Calculated properties

GdFe2B2 (I4/mmm), neutral Fe vacancy, 25-atom cell / r2SCAN / density of states within about 0.4 eV of the Fermi energy: 0.620 states/eV per atom / degree of spin polarisation around E_F: -31.05 % / total spin moment m_s of the cell: 42.99 Bohr magnetons / max. atomic spin moment m_s: 6.830 Bohr magnetons
Ba2AuP (R-3m), neutral P vacancy defect, 28-atom cell, from the pure elements / PBEsol (remark: doubtful) / formation enthalpy: 1.71 eV
IrF3 (R-3c) / PBEsol / V/N: 12.1 Å³ per atom [experimental value: volume = 12.13 Å³/atom (diffraction)]
GeSi13 (P1), neutral Ge-on-Si antisite (site 4 of 7), 42-atom cell, Ge-rich / PBEsol / formation enthalpy: 0.04 eV
Hf6Zr2CN7 (Pmmm), neutral Hf vacancy defect (site 1 of 4), 32-atom cell / HSE06 / density of states within about 0.4 eV of the Fermi energy: 0.210 states/eV per atom
Ti3TaRu2 (P4/mmm), neutral Ta antisite on the Ru site, 24-atom cell / OFR2 / density of states within about 0.4 eV of the Fermi energy: 0.830 states/eV per atom
Cu3Au-type PtCu3, Cd on the Pt site, 1 in 8 / BEEF-vdW (remark: doubtful: it includes the strain energy of another functional's geometry) / substitution energy: 0.54 eV
TiAgAl3 (R3m), neutral Al vacancy defect (next to 3 Ag and 9 Al), 35-atom cell / r2SCAN / average outward breathing displacement of the defect's nearest neighbours: -0.011 Å / maximum host-atom displacement: 0.060 Å
La2PdSi3 (P6/mmm), Pb on the Si site, 1 in 12 / PBEsol / density of states within about 0.4 eV of the Fermi energy: 0.448 states/eV per atom
Ni7Cu3 (C2/m) / PBEsol / polycrystalline longitudinal sound velocity: 5.913 km/s / transverse elastic wave velocity in the polycrystal: 3.060 km/s / Θ_D (elastic): 464.0 K
LaSb2 (P4/nmm), (100) surface plane, 4.5 Å film / PBEsol / surface energy σ: 0.78 J/m^2
LaZnSi (P-6m2) / GAM / density of states within about 0.2 eV of the Fermi energy: 0.856 states/eV per atom / mean Fermi velocity ⟨v_F⟩: 2.956 10⁵ m/s